Relaxed structures from a DFT study of interstitial Fe in HfS2 (P-3m1)

They can include metastable forms and reference structures, such as a clean host or a free molecule. Learned potentials proposed many of the starting structures, and made any amorphous part.

A periodic cell (FeHf18S36, charge +3, atomic moments summing to 4.5 μB), relaxed in r2SCAN+rVV10:
55
Lattice="10.8913 0 0 5.4457 9.4321 0 0 0 11.7602" pbc="T T T"
Hf 3.545 0.007 0.026
Hf 7.282 0.016 0.024
Hf 1.781 3.07 0.025
Hf 9.042 3.077 0.027
Hf 3.654 6.3 0.019
Hf 7.185 6.296 0.02
Hf 5.412 3.122 0.056
Hf 16.304 9.416 0.163
S 9.127 5.271 1.444
S 12.589 5.268 1.436
S 10.855 8.268 1.441
S 3.585 2.07 1.481
S 7.24 2.073 1.484
S 10.858 2.115 1.514
S 5.415 5.235 1.477
S 7.258 8.346 1.514
S 14.461 8.35 1.514
Hf 10.868 6.274 3.107
S 1.808 1.042 4.496
S 5.415 1.008 4.466
S 9.031 1.044 4.492
S 3.58 4.19 4.47
S 7.251 4.189 4.47
S 10.862 4.238 4.496
S 5.419 7.297 4.498
S 9.11 7.283 4.513
S 12.64 7.296 4.483
Hf 5.417 3.127 5.829
Hf 16.311 9.419 5.893
Hf 3.616 0.029 5.964
Hf 7.224 0.025 5.953
Hf 1.83 3.12 5.961
Hf 9 3.112 5.963
Hf 3.631 6.246 5.965
Hf 7.188 6.239 5.969
Fe 10.843 6.271 6.31
S 10.86 2.099 7.329
S 7.247 8.357 7.332
S 14.474 8.362 7.331
S 3.632 2.099 7.364
S 7.198 2.095 7.359
S 5.414 5.185 7.367
S 9.057 5.228 7.363
S 12.658 5.235 7.353
S 10.867 8.351 7.356
S 10.855 4.101 10.299
S 8.98 7.354 10.296
S 12.737 7.358 10.3
S 1.746 1.009 10.383
S 5.414 1.001 10.403
S 9.083 1.009 10.385
S 3.577 4.19 10.401
S 7.25 4.186 10.399
S 5.414 7.365 10.381
Hf 10.863 6.273 11.441

A periodic cell (FeHf36S72, charge +3, atomic moments summing to 4.5 μB), relaxed in r2SCAN+rVV10:
109
Lattice="10.8913 -6.2881 -5.8801 0 12.5762 -5.8801 10.8913 6.2881 5.8801" pbc="T T T"
Fe 10.88 6.285 -11.373
S 10.89 -2.106 -7.306
S 12.715 1.049 -7.324
S 9.069 1.05 -7.324
S 7.259 4.19 -7.315
S 10.891 4.189 -7.321
S 14.525 4.189 -7.314
S 5.445 7.328 -7.324
S 9.074 7.335 -7.321
S 12.708 7.334 -7.322
S 16.339 7.328 -7.325
S 3.623 10.482 -7.307
S 7.266 10.484 -7.324
S 10.891 10.482 -7.313
S 14.516 10.484 -7.325
S 18.159 10.483 -7.305
Hf 7.276 0.007 -5.877
Hf 10.892 0.033 -5.909
Hf 14.51 0.006 -5.876
Hf 9.082 3.153 -5.882
Hf 12.7 3.153 -5.882
Hf 3.645 6.295 -5.877
Hf 7.274 6.287 -5.883
Hf 10.891 6.287 -5.892
Hf 14.509 6.288 -5.883
Hf 18.137 6.293 -5.877
Hf 5.475 9.414 -5.908
Hf 9.081 9.418 -5.884
Hf 12.702 9.417 -5.884
Hf 16.307 9.413 -5.909
Hf 7.26 12.56 -5.878
Hf 14.521 12.559 -5.879
Hf 9.09 -3.088 -5.83
Hf 12.695 -3.088 -5.835
Hf 5.484 3.164 -5.847
Hf 16.302 3.162 -5.847
Hf 1.872 9.414 -5.831
Hf 19.91 9.411 -5.831
Hf 3.673 12.536 -5.834
Hf 10.891 12.532 -5.848
Hf 18.108 12.535 -5.831
S 10.891 2.092 -4.451
S 12.705 5.24 -4.451
S 7.259 8.383 -4.45
S 10.892 8.38 -4.451
S 10.893 -4.212 -4.444
S 9.09 -1.035 -4.433
S 12.694 -1.035 -4.435
S 7.272 2.091 -4.433
S 14.512 2.091 -4.434
S 5.449 5.249 -4.433
S 9.078 5.24 -4.45
S 16.334 5.248 -4.434
S 3.651 8.386 -4.434
S 14.524 8.383 -4.45
S 18.131 8.385 -4.435
S 1.801 11.538 -4.445
S 5.453 11.508 -4.436
S 9.068 11.518 -4.435
S 12.715 11.518 -4.435
S 16.328 11.507 -4.435
S 19.977 11.533 -4.438
S 10.891 4.123 -1.505
S 9.015 7.368 -1.503
S 12.767 7.368 -1.502
S 1.77 1.02 -1.429
S 5.434 1.038 -1.424
S 9.082 1.021 -1.439
S 12.7 1.021 -1.44
S 16.351 1.036 -1.423
S 20.024 1.013 -1.417
S 3.617 4.186 -1.423
S 7.282 4.204 -1.408
S 14.502 4.203 -1.409
S 18.169 4.184 -1.422
S 5.427 7.353 -1.438
S 16.358 7.353 -1.438
S 7.236 10.486 -1.438
S 10.891 10.455 -1.408
S 14.548 10.486 -1.437
S 9.072 13.639 -1.422
S 12.71 13.639 -1.421
S 10.89 16.831 -1.415
Hf 10.892 6.287 -0.355
Hf 5.436 3.136 -0.004
Hf 9.068 3.06 -0.031
Hf 12.715 3.06 -0.033
Hf 16.349 3.135 -0.004
Hf 7.185 6.32 -0.03
Hf 14.599 6.32 -0.033
Hf 9.008 9.479 -0.032
Hf 12.774 9.48 -0.032
Hf 10.892 12.588 -0.004
S 3.607 2.08 1.417
S 7.27 2.099 1.43
S 10.892 2.105 1.428
S 14.513 2.099 1.429
S 18.176 2.08 1.42
S 5.455 5.241 1.431
S 16.329 5.242 1.43
S 9.159 5.285 1.394
S 12.625 5.284 1.393
S 10.891 8.287 1.391
S 7.271 8.376 1.432
S 14.514 8.377 1.429
S 9.076 11.516 1.43
S 12.707 11.517 1.43
S 10.891 14.698 1.419
Hf 10.896 6.287 3.048

A periodic cell (FeHf18S36, charge +3, atomic moments summing to 4.5 μB), relaxed in r2SCAN+rVV10 with forces of up to 0.13 eV/Å left:
55
Lattice="10.8913 0 0 5.4457 9.4321 0 0 0 11.7602" pbc="T T T"
Hf 12.716 3.195 0.022
Hf 10.916 6.309 0.014
Hf 14.518 6.311 0.008
Hf 7.267 6.36 0.03
Hf 5.497 9.431 0.043
Hf 9.027 9.429 0.042
Hf 5.401 3.207 0.226
Hf 9.137 3.211 0.231
Hf 12.709 9.398 0.231
S 3.619 2.084 1.493
S 7.269 2.12 1.547
S 10.924 2.086 1.495
S 5.474 5.312 1.493
S 9.063 5.317 1.497
S 12.717 5.274 1.46
S 7.268 8.408 1.483
S 10.85 8.411 1.493
S 14.574 8.41 1.495
S 5.446 1.067 4.439
S 9.071 1.07 4.446
S 3.578 4.239 4.443
S 7.26 4.203 4.449
S 10.941 4.242 4.443
S 12.704 7.3 4.443
S 1.816 1.071 4.466
S 9.079 7.35 4.463
S 5.444 7.35 4.466
Hf 5.359 3.207 5.78
Hf 9.166 3.213 5.778
Hf 12.703 9.358 5.781
Hf 0.008 0.011 5.891
Hf 3.622 0.008 5.887
Hf 1.817 3.142 5.948
Hf 7.263 6.315 5.895
Hf 10.874 6.321 5.948
Hf 14.534 6.317 5.947
S 7.259 2.117 7.232
S 3.665 2.117 7.324
S 10.856 2.12 7.325
S 5.451 5.226 7.321
S 9.069 5.225 7.326
S 7.261 8.404 7.335
S 10.916 8.431 7.327
S 14.495 8.428 7.323
S 12.703 5.258 7.353
Fe 7.268 2.115 9.431
S 1.818 1.073 10.36
S 5.486 1.099 10.357
S 9.052 1.104 10.359
S 3.69 4.193 10.396
S 7.279 4.177 10.359
S 10.847 4.19 10.397
S 5.464 7.371 10.351
S 9.077 7.367 10.353
S 12.716 7.422 10.394

A periodic cell (FeHf36S72, charge +3, atomic moments summing to 4.5 μB), relaxed in r2SCAN+rVV10:
109
Lattice="10.8913 -6.2881 -5.8801 0 12.5762 -5.8801 10.8913 6.2881 5.8801" pbc="T T T"
Hf 10.907 6.306 -11.737
S 10.891 -2.075 -7.297
S 12.688 1.041 -7.299
S 9.047 1.067 -7.28
S 7.262 4.153 -7.284
S 10.844 4.166 -7.256
S 14.521 4.184 -7.315
S 5.463 7.324 -7.298
S 9.062 7.324 -7.298
S 12.699 7.339 -7.314
S 16.341 7.339 -7.344
S 3.628 10.486 -7.316
S 7.263 10.488 -7.317
S 10.897 10.486 -7.316
S 14.475 10.508 -7.348
S 18.154 10.476 -7.342
Hf 16.256 9.48 -5.999
Hf 16.33 3.125 -5.858
Hf 12.737 3.156 -5.88
Hf 10.918 6.308 -5.879
Hf 14.527 6.29 -5.891
Hf 1.839 9.436 -5.858
Hf 12.687 9.436 -5.857
Hf 5.434 9.467 -5.896
Hf 9.091 9.467 -5.896
Hf 3.64 12.581 -5.861
Hf 10.886 12.581 -5.861
Hf 14.51 12.593 -5.857
Hf 10.999 -0.061 -5.816
Hf 7.263 6.41 -5.819
Hf 7.262 -0.078 -5.674
Hf 5.379 3.184 -5.676
Hf 9.146 3.184 -5.676
S 16.364 5.256 -4.473
S 14.549 8.396 -4.472
S 18.154 8.384 -4.534
S 16.339 11.5 -4.473
S 19.969 11.5 -4.473
S 10.899 -4.187 -4.438
S 9.12 -1.054 -4.399
S 12.737 -1.063 -4.423
S 7.262 2.097 -4.364
S 10.921 2.064 -4.4
S 14.522 2.089 -4.439
S 12.718 5.245 -4.444
S 5.462 5.28 -4.4
S 9.063 5.28 -4.399
S 3.639 8.387 -4.438
S 7.262 8.415 -4.426
S 10.886 8.387 -4.438
S 1.817 11.528 -4.433
S 5.45 11.523 -4.436
S 9.075 11.523 -4.436
S 12.709 11.528 -4.433
Fe 18.154 8.379 -2.304
S 7.262 10.425 -1.469
S 9.076 13.628 -1.464
S 10.942 16.797 -1.468
S 1.82 1.042 -1.435
S 5.444 1.048 -1.422
S 9.081 1.047 -1.422
S 12.705 1.042 -1.435
S 16.333 1.055 -1.434
S 19.976 1.055 -1.434
S 3.638 4.189 -1.436
S 7.262 4.196 -1.422
S 10.887 4.189 -1.437
S 14.526 4.213 -1.417
S 18.154 4.248 -1.374
S 5.454 7.337 -1.435
S 9.071 7.338 -1.436
S 12.729 7.329 -1.419
S 16.369 7.355 -1.4
S 10.895 10.473 -1.435
S 14.572 10.454 -1.376
S 12.716 13.627 -1.434
Hf 7.262 12.482 -0.121
Hf 9.161 15.768 -0.12
Hf 7.263 0.01 0.008
Hf 18.154 -0.004 -0.01
Hf 1.84 3.115 -0.016
Hf 5.456 3.14 0.008
Hf 9.069 3.14 0.008
Hf 12.685 3.115 -0.016
Hf 16.335 3.113 0.001
Hf 19.974 3.112 0
Hf 3.669 6.283 -0.016
Hf 7.263 6.28 0.018
Hf 10.856 6.283 -0.018
Hf 9.086 9.413 0.021
Hf 12.679 9.445 0
Hf 10.889 12.578 -0.01
Hf 14.498 12.596 0.001
Hf 14.418 6.227 0.063
S 3.629 2.101 1.445
S 7.263 2.096 1.445
S 10.897 2.101 1.444
S 14.518 2.101 1.442
S 18.154 2.084 1.436
S 5.442 5.241 1.445
S 9.084 5.242 1.444
S 7.263 8.385 1.446
S 10.894 8.377 1.44
S 9.053 11.543 1.407
S 12.698 11.534 1.436
S 10.867 14.685 1.408
S 12.679 5.225 1.456
S 16.295 5.233 1.481
S 14.495 8.352 1.48

A periodic cell (FeHf18S36, charge +3, net moment 5 μB), relaxed in HSE06:
55
Lattice="10.8913 0 0 5.4457 9.4321 0 0 0 11.7602" pbc="T T T"
Hf 3.669 0.061 0.018
Hf 7.222 0.059 0.024
Hf 1.852 3.203 0.027
Hf 9.025 3.195 0.032
Hf 3.632 6.282 0.025
Hf 7.244 6.277 0.022
Hf 10.878 6.319 0.037
Hf 5.44 3.18 0.116
S 10.884 2.007 1.445
S 7.151 8.474 1.438
S 14.619 8.476 1.444
S 3.604 2.115 1.494
S 7.276 2.115 1.497
S 5.44 5.301 1.497
S 9.054 5.271 1.465
S 12.709 5.275 1.464
S 10.887 8.427 1.462
Fe 10.893 0.02 2.933
S 1.721 0.997 4.422
S 5.457 1.046 4.405
S 9.189 0.998 4.427
S 3.629 4.199 4.4
S 7.286 4.199 4.402
S 10.903 4.171 4.369
S 9.065 7.358 4.371
S 12.739 7.355 4.372
S 5.456 7.466 4.42
Hf 10.904 6.291 5.75
Hf 5.458 3.156 5.829
Hf 9.099 3.195 5.844
Hf 12.71 3.191 5.841
Hf 7.314 6.275 5.835
Hf 14.49 6.269 5.84
Hf 9.119 9.416 5.843
Hf 12.674 9.409 5.847
Hf 0.003 0.005 6.171
S 3.613 2.09 7.232
S 7.3 2.086 7.231
S 5.456 5.282 7.231
S 10.906 2.176 7.345
S 9.112 5.262 7.256
S 12.69 5.262 7.255
S 14.467 8.349 7.338
S 7.336 8.352 7.336
S 10.9 8.356 7.256
S 1.875 1.122 10.289
S 9.005 1.12 10.288
S 5.437 7.296 10.282
S 5.441 1.116 10.369
S 3.652 4.21 10.372
S 7.23 4.21 10.369
S 10.884 4.19 10.397
S 9.039 7.387 10.392
S 12.726 7.384 10.397
Hf 10.891 0.036 11.455

A periodic cell (FeHf18S36, charge +2, net moment 4 μB), relaxed in HSE06:
55
Lattice="10.8913 0 0 5.4457 9.4321 0 0 0 11.7602" pbc="T T T"
Hf 3.669 0.047 0.004
Hf 7.247 0.035 -0.001
Hf 1.859 3.187 0.005
Hf 9.06 3.187 0.004
Hf 3.641 6.288 -0.001
Hf 7.265 6.288 0.004
Hf 10.906 6.313 0.028
Hf 5.452 3.172 0.077
S 10.902 2.059 1.434
S 9.078 5.266 1.444
S 12.73 5.263 1.447
S 7.22 8.442 1.437
S 10.9 8.419 1.445
S 14.585 8.439 1.433
S 3.623 2.113 1.469
S 7.289 2.108 1.458
S 5.452 5.291 1.463
Fe 10.894 0.02 2.933
S 1.758 1.034 4.431
S 9.125 1.03 4.433
S 5.436 1.051 4.422
S 3.613 4.209 4.419
S 7.263 4.212 4.423
S 10.889 4.182 4.404
S 5.438 7.412 4.43
S 9.052 7.364 4.403
S 12.717 7.359 4.399
Hf 5.437 3.159 5.838
Hf 10.885 6.301 5.789
Hf 3.644 -0.001 5.867
Hf 9.074 3.187 5.863
Hf 12.7 3.183 5.866
Hf 7.283 6.292 5.862
Hf 14.483 6.284 5.861
Hf 12.67 9.426 5.863
Hf 10.885 0.011 6.059
S 3.611 2.101 7.264
S 7.267 2.099 7.257
S 10.887 2.155 7.334
S 5.437 5.273 7.257
S 9.088 5.265 7.276
S 12.678 5.265 7.276
S 7.295 8.374 7.338
S 10.884 8.372 7.276
S 14.477 8.374 7.328
S 1.865 1.099 10.296
S 9.046 1.096 10.297
S 3.661 4.207 10.348
S 5.453 7.316 10.29
S 5.457 1.1 10.351
S 7.251 4.209 10.352
S 10.908 4.2 10.367
S 9.075 7.374 10.37
S 12.731 7.367 10.36
Hf 0.016 0.026 11.567

A periodic cell (FeHf18S36, charge +1, net moment 3 μB), relaxed in HSE06:
55
Lattice="10.8913 0 0 5.4457 9.4321 0 0 0 11.7602" pbc="T T T"
Hf 3.655 0.04 0.011
Hf 7.258 0.039 0.016
Hf 1.843 3.187 0.003
Hf 9.066 3.183 0.006
Hf 3.644 6.303 0.012
Hf 7.265 6.301 0.007
Hf 10.903 6.319 0.026
Hf 5.453 3.172 0.051
S 10.906 2.104 1.447
S 9.077 5.267 1.444
S 12.721 5.269 1.447
S 10.9 8.414 1.449
S 3.628 2.122 1.459
S 7.285 2.121 1.461
S 5.456 5.284 1.462
S 7.245 8.436 1.453
S 14.564 8.435 1.455
Fe 10.893 0.02 2.933
S 1.777 1.038 4.411
S 9.095 1.037 4.413
S 5.441 1.058 4.417
S 3.619 4.203 4.419
S 7.264 4.206 4.422
S 10.885 4.188 4.404
S 5.435 7.368 4.419
S 9.056 7.351 4.404
S 12.713 7.35 4.407
Hf 5.438 3.153 5.84
Hf 10.888 6.3 5.815
Hf 3.637 0.001 5.85
Hf 7.24 -0.001 5.855
Hf 9.076 3.172 5.859
Hf 12.697 3.169 5.854
Hf 7.275 6.291 5.86
Hf 14.498 6.286 5.863
Hf 10.881 0.004 5.958
S 3.614 2.1 7.265
S 7.265 2.1 7.266
S 10.888 2.13 7.308
S 5.439 5.259 7.271
S 9.084 5.256 7.279
S 12.682 5.255 7.279
S 7.282 8.381 7.31
S 10.883 8.377 7.274
S 14.488 8.377 7.313
S 1.853 1.095 10.313
S 9.059 1.092 10.317
S 3.659 4.217 10.348
S 7.257 4.217 10.347
S 5.454 7.343 10.319
S 5.458 1.095 10.352
S 10.902 4.214 10.355
S 9.076 7.372 10.359
S 12.726 7.372 10.361
Hf 10.905 0.036 11.669

A periodic cell (FeHf18S36, charge +3, net moment 5 μB), relaxed in DD-RSH-CAM:
55
Lattice="10.8913 0 0 5.4457 9.4321 0 0 0 11.7602" pbc="T T T"
Hf 3.667 0.066 0.016
Hf 7.221 0.055 0.02
Hf 1.85 3.202 0.027
Hf 9.028 3.194 0.031
Hf 7.246 6.28 0.02
Hf 10.883 6.324 0.038
Hf 14.513 6.286 0.022
Hf 5.436 3.182 0.12
S 10.885 2.009 1.449
S 7.15 8.478 1.436
S 14.62 8.48 1.441
S 3.602 2.117 1.498
S 7.275 2.113 1.497
S 5.435 5.309 1.496
S 9.058 5.271 1.468
S 12.708 5.272 1.471
S 10.883 8.433 1.466
Fe 10.894 0.02 2.933
S 1.722 0.992 4.425
S 5.456 1.037 4.398
S 9.192 0.994 4.432
S 3.636 4.199 4.397
S 7.284 4.203 4.397
S 10.904 4.165 4.37
S 9.066 7.359 4.365
S 12.736 7.356 4.369
S 5.457 7.463 4.418
Hf 10.901 6.292 5.746
Hf 5.463 3.146 5.828
Hf 9.093 3.194 5.847
Hf 12.718 3.187 5.843
Hf 7.317 6.281 5.834
Hf 14.49 6.271 5.838
Hf 9.119 9.412 5.845
Hf 12.672 9.408 5.851
Hf 5.453 9.429 6.188
S 3.62 2.083 7.236
S 7.3 2.081 7.237
S 5.458 5.278 7.225
S 10.907 2.181 7.346
S 9.112 5.263 7.255
S 12.689 5.262 7.251
S 7.346 8.349 7.347
S 14.461 8.345 7.345
S 10.9 8.353 7.259
S 1.879 1.128 10.28
S 8.996 1.123 10.281
S 5.433 7.292 10.28
S 5.44 1.12 10.369
S 3.649 4.211 10.373
S 7.229 4.209 10.374
S 10.886 4.195 10.398
S 9.043 7.391 10.392
S 12.722 7.386 10.387
Hf 10.891 0.043 11.439

A periodic cell (FeHf18S36, charge +2, net moment 4 μB), relaxed in DD-RSH-CAM with forces of up to 0.11 eV/Å left:
55
Lattice="10.8913 0 0 5.4457 9.4321 0 0 0 11.7602" pbc="T T T"
Hf 10.895 6.31 0.017
Hf 5.46 3.171 0.075
S 10.902 2.061 1.409
S 9.072 5.253 1.44
S 12.726 5.261 1.438
S 7.214 8.441 1.404
S 10.906 8.423 1.436
S 14.582 8.441 1.407
S 3.621 2.108 1.459
S 7.293 2.107 1.465
S 5.455 5.296 1.461
Fe 10.893 0.02 2.933
S 5.441 1.051 4.428
S 3.614 4.212 4.428
S 7.27 4.213 4.425
S 10.886 4.177 4.404
S 9.047 7.366 4.406
S 12.721 7.364 4.406
S 1.757 1.032 4.462
S 9.123 1.031 4.458
S 5.44 7.413 4.459
Hf 5.444 3.162 5.849
Hf 10.884 6.3 5.791
Hf 3.649 0.002 5.883
Hf 9.074 3.185 5.879
Hf 12.7 3.185 5.882
Hf 7.283 6.289 5.878
Hf 14.486 6.287 5.88
Hf 12.673 9.431 5.882
Hf 10.88 0.013 6.11
S 3.618 2.107 7.285
S 7.266 2.103 7.284
S 5.438 5.269 7.282
S 9.093 5.266 7.295
S 12.675 5.27 7.295
S 10.886 8.367 7.295
S 10.888 2.163 7.369
S 7.301 8.374 7.365
S 14.471 8.372 7.366
S 1.868 1.099 10.263
S 5.456 1.105 10.331
S 9.039 1.099 10.252
S 3.668 4.204 10.334
S 7.25 4.204 10.33
S 10.899 4.201 10.345
S 5.456 7.311 10.261
S 9.074 7.369 10.341
S 12.721 7.369 10.343
Hf 10.9 0.031 11.516
Hf 3.67 0.041 11.744
Hf 7.251 0.044 11.743
Hf 1.855 3.186 11.747
Hf 9.056 3.176 11.748
Hf 3.641 6.29 11.745
Hf 7.27 6.283 11.746

A periodic cell (FeHf18S36, net moment 2 μB), relaxed in HSE06:
55
Lattice="10.8913 0 0 5.4457 9.4321 0 0 0 11.7602" pbc="T T T"
Hf 0.05 0.033 0.035
Hf 3.6 0.023 0.014
Hf 7.264 0.011 -0.001
Hf 1.817 3.116 0.002
S 7.263 2.118 1.406
S 5.461 5.235 1.405
S 9.067 5.236 1.399
S 12.708 5.229 1.432
S 10.883 8.393 1.433
S 14.534 8.394 1.436
S 3.702 2.142 1.469
S 10.818 2.15 1.481
S 7.266 8.296 1.485
Fe 1.822 1.058 2.135
S 12.704 7.33 4.431
S 1.812 1.041 4.485
S 5.43 1.044 4.456
S 9.086 1.04 4.455
S 3.62 4.176 4.457
S 7.259 4.188 4.458
S 10.901 4.179 4.455
S 5.448 7.345 4.456
S 9.07 7.346 4.455
Hf 5.448 3.141 5.896
Hf 9.073 3.142 5.89
Hf 12.705 3.183 5.941
Hf 3.63 6.282 5.859
Hf 7.26 6.282 5.893
Hf 10.888 6.284 5.858
Hf 9.113 9.405 5.937
Hf 12.703 9.427 5.858
Hf 16.29 9.401 5.94
S 3.624 2.088 7.327
S 7.261 2.079 7.312
S 10.894 2.087 7.324
S 5.436 5.241 7.315
S 9.081 5.239 7.313
S 12.704 5.262 7.322
S 7.259 8.387 7.325
S 10.911 8.367 7.323
S 14.496 8.366 7.326
S 5.447 1.035 10.314
S 9.094 1.035 10.322
S 1.817 1.05 10.28
S 3.621 4.206 10.311
S 7.265 4.197 10.282
S 10.905 4.201 10.309
S 12.712 7.343 10.326
S 5.442 7.363 10.323
S 9.086 7.35 10.312
Hf 5.441 3.143 11.706
Hf 9.076 3.144 11.705
Hf 7.26 6.292 11.705
Hf 3.638 6.292 11.759
Hf 10.889 6.291 11.75

A periodic cell (FeHf18S36, charge +1, net moment 3 μB), relaxed in DD-RSH-CAM:
{"group": "P-1", "cell": {"a": 10.891, "b": 10.891, "c": 11.76, "alpha": 90.0, "beta": 90.0, "gamma": 120.0}, "sites": [["Fe", "1d", 0.5, 0, 0], ["Hf", "2i", 0.1629, 0.9988, 0.7493], ["Hf", "2i", 0.1632, 0.6661, 0.7499], ["Hf", "2i", 0.1648, 0.6616, 0.25], ["Hf", "2i", 0.1652, 0.0008, 0.2499], ["Hf", "2i", 0.1664, 0.3323, 0.2447], ["Hf", "2i", 0.1667, 0.3345, 0.7521], ["Hf", "2i", 0.4981, 0.662, 0.2507], ["Hf", "2i", 0.4987, 0.3337, 0.2496], ["Hf", "2i", 0.5, 0.9979, 0.2718], ["S", "2i", 0.0552, 0.1108, 0.8729], ["S", "2i", 0.0557, 0.4457, 0.873], ["S", "2i", 0.0571, 0.4416, 0.3718], ["S", "2i", 0.0572, 0.7772, 0.3695], ["S", "2i", 0.0574, 0.1126, 0.3715], ["S", "2i", 0.0577, 0.7798, 0.875], ["S", "2i", 0.2709, 0.8867, 0.6228], ["S", "2i", 0.2786, 0.2229, 0.6299], ["S", "2i", 0.2786, 0.5581, 0.6302], ["S", "2i", 0.2787, 0.5562, 0.1254], ["S", "2i", 0.2787, 0.2204, 0.125], ["S", "2i", 0.2853, 0.8911, 0.1309], ["S", "2i", 0.3853, 0.7694, 0.3776], ["S", "2i", 0.3857, 0.1132, 0.3763], ["S", "2i", 0.3861, 0.4414, 0.3714], ["S", "2i", 0.39, 0.4459, 0.873], ["S", "2i", 0.3919, 0.1082, 0.8683], ["S", "2i", 0.3922, 0.7869, 0.87]]}

A periodic cell (FeHf18S36, net moment 2 μB), relaxed in DD-RSH-CAM:
55
Lattice="10.8913 0 0 5.4457 9.4321 0 0 0 11.7602" pbc="T T T"
S 3.686 2.132 1.409
S 7.262 2.105 1.404
S 10.834 2.128 1.42
S 5.452 5.238 1.404
S 9.074 5.241 1.4
S 12.703 5.22 1.409
S 7.256 8.326 1.424
S 10.871 8.393 1.408
S 14.537 8.395 1.412
Fe 1.841 1.074 2.291
S 12.707 7.336 4.431
S 5.412 1.037 4.478
S 9.108 1.033 4.483
S 3.603 4.162 4.478
S 7.259 4.188 4.458
S 10.916 4.164 4.477
S 5.452 7.369 4.485
S 9.066 7.365 4.477
S 1.802 1.035 4.606
Hf 7.257 0.002 5.862
Hf 5.451 3.143 5.904
Hf 9.068 3.145 5.901
Hf 3.632 6.277 5.86
Hf 7.26 6.275 5.903
Hf 10.886 6.281 5.856
Hf 12.705 3.205 6.022
Hf 9.133 9.394 6.018
Hf 16.267 9.388 6.034
S 7.259 2.081 7.324
S 5.433 5.241 7.324
S 9.085 5.241 7.321
S 3.64 2.098 7.375
S 10.876 2.101 7.375
S 12.703 5.297 7.359
S 10.94 8.348 7.359
S 14.461 8.343 7.367
S 7.262 8.364 7.376
S 7.268 4.202 10.234
S 5.476 1.05 10.261
S 1.821 1.053 10.263
S 9.076 1.051 10.285
S 3.649 4.218 10.259
S 10.884 4.213 10.265
S 5.447 7.338 10.284
S 9.09 7.324 10.265
S 12.717 7.341 10.309
Hf 3.657 0 11.663
Hf 7.256 0.008 11.748
Hf 10.889 0.001 11.693
Hf 5.46 3.153 11.698
Hf 9.041 3.167 11.693
Hf 12.718 3.175 11.659
Hf 7.261 6.261 11.697
Hf 10.888 6.291 11.725
Hf 3.637 6.283 11.752

A periodic cell (FeHf18S36, atomic moments summing to 2.2 μB), relaxed in r2SCAN+rVV10 with forces of up to 0.14 eV/Å left:
55
Lattice="10.8913 0 0 5.4457 9.4321 0 0 0 11.7602" pbc="T T T"
Hf 0.045 0.03 0.035
Hf 3.597 0.028 0.02
Hf 1.819 3.111 0.009
S 7.261 2.097 1.424
S 5.444 5.242 1.424
S 9.079 5.243 1.413
S 12.711 5.227 1.429
S 10.881 8.396 1.429
S 14.54 8.397 1.437
S 3.683 2.134 1.48
S 10.836 2.143 1.483
S 7.268 8.318 1.49
Fe 1.816 1.059 2.121
S 1.818 1.044 4.448
S 9.08 1.05 4.444
S 5.439 1.052 4.447
S 3.631 4.181 4.448
S 10.892 4.183 4.449
S 5.452 7.332 4.445
S 9.069 7.334 4.449
S 7.258 4.189 4.45
S 12.707 7.333 4.45
Hf 7.259 0.008 5.862
Hf 5.452 3.144 5.891
Hf 9.066 3.146 5.885
Hf 12.708 3.19 5.918
Hf 3.639 6.277 5.864
Hf 7.259 6.276 5.891
Hf 10.884 6.281 5.866
Hf 9.119 9.402 5.912
Hf 16.29 9.399 5.909
S 3.617 2.082 7.306
S 7.26 2.091 7.315
S 10.902 2.083 7.299
S 5.444 5.235 7.317
S 9.075 5.235 7.315
S 12.707 5.258 7.319
S 7.261 8.396 7.304
S 10.909 8.371 7.317
S 14.504 8.369 7.313
S 1.812 1.046 10.28
S 5.448 1.049 10.329
S 9.091 1.048 10.331
S 3.633 4.199 10.325
S 7.259 4.197 10.295
S 10.893 4.188 10.325
S 9.071 7.346 10.33
S 12.71 7.34 10.326
S 5.451 7.354 10.331
Hf 5.45 3.149 11.737
Hf 9.067 3.142 11.731
Hf 7.253 6.29 11.734
Hf 7.267 0.004 11.754
Hf 3.637 6.296 11.755
Hf 10.886 6.288 11.752
